Calculated properties

Q: What does HSE06 give for Hg4AgAl3 in P4/mmm?
A: The computed band-gap energy is 0.00 eV.

Q: What does HSE06 give for AlGaMgS3Se in Cc?
A: The computed band-gap energy is 2.43 eV.

Task: estimate the PBEsol+DMFT result for AgMn4C2As in P-6m2.
Answer: computed band-gap energy 0.00 eV

Q: What does HSE06 give for HfBa3GeO7 in I4mm?
A: The computed band-gap energy is 4.04 eV.

Task: estimate the QSGW result for GaSiO3 in P-31m (+1.5% shear strain between [1-100] and [0001]).
Answer: computed band-gap energy 7.34 eV

Task: estimate the r2SCAN result for NiCa2Si3 in P-62m.
Answer: computed band-gap energy 0.00 eV

Task: estimate the MS-B86bl result for Zr3NO in R-3 (+2.25% shear strain between [1-100] and [0001]).
Answer: computed band-gap energy 0.00 eV

Task: estimate the TM result for K2PbCl4 in C2/m (+1.6% biaxial strain in the (001) plane, other dimensions held).
Answer: computed band-gap energy 3.36 eV

Task: estimate the PBEsol result for Ga3Ir2Mg2 in C2/m (+2.4% biaxial strain in the (001) plane).
Answer: computed band-gap energy 0.00 eV

Q: What does SCAN give for Sn2HfSSe5 in P3m1?
A: The computed band-gap energy is 0.86 eV.

Task: estimate the r2SCAN+D3(BJ) result for Mo2W2S7Te in P3m1 (+0.8% uniaxial strain along [11-20]).
Answer: computed band-gap energy 0.33 eV

Task: estimate the HSE06 result for GaAlIn8P6Sb4 in C2 (+4.5% shear strain between [100] and [010]).
Answer: computed band-gap energy 0.56 eV

Task: estimate the HSE06 result for PbAgSeF in P4/nmm (-2% biaxial strain in the (001) plane).
Answer: computed band-gap energy 2.00 eV

Task: estimate the PBEsol result for LaYSbBi in R3m (+2% uniaxial strain along [11-20], other dimensions held).
Answer: computed band-gap energy 0.00 eV

Q: What does HSE06@PBE give for HfZrO4 (hafnium zirconate) in I4_1/a (-0.5% biaxial strain in the (001) plane)?
A: The computed band-gap energy is 6.30 eV.

Experiment gives BiS2 (C2/m) at ambient pressure an optical gap of 1.1 eV (at an unstated temperature, by UV-Vis-NIR spectroscopy).
Q: What does HSE06 give for BiS2 (bismuth disulfide) in C2/m (at 4 GPa)?
A: The computed band-gap energy is 1.61 eV.

Task: estimate the HSE06 result for Cr2NbSe5S in Cm (-0.5% uniaxial strain along [010]).
Answer: computed band-gap energy 0.00 eV

In experiments on SnIn (phase not stated), the band gap is 0 eV (a metal, no gap).
Q: What does MS-PBEl give for SnIn in P-6m2?
A: The computed band-gap energy is 0.00 eV.

Q: What does HISS+SOC give for Ag2NiAu in P4/mmm (at 3 GPa)?
A: The computed band-gap energy is 0.00 eV.

Task: estimate the HSE06 result for Pt5Yb in Cm.
Answer: computed band-gap energy 0.00 eV

Q: What does HSE06 give for Au2Ge in Fm-3m (on the lattice of Au2Si)?
A: The computed band-gap energy is 0.00 eV.

Q: What does HSE06 give for Y2Si2O7 (YDS) in P2_1/m?
A: The computed band-gap energy is 7.07 eV.

Task: estimate the HSE06 result for Ni3CoCa2 in C2/m (remark: doubtful: the cell isn't fully relaxed).
Answer: computed band-gap energy 0.00 eV

Q: What does PBEsol give for In3CuLu4 in P4/mmm (+2.4% biaxial strain in the (001) plane, other dimensions held)?
A: The computed band-gap energy is 0.00 eV.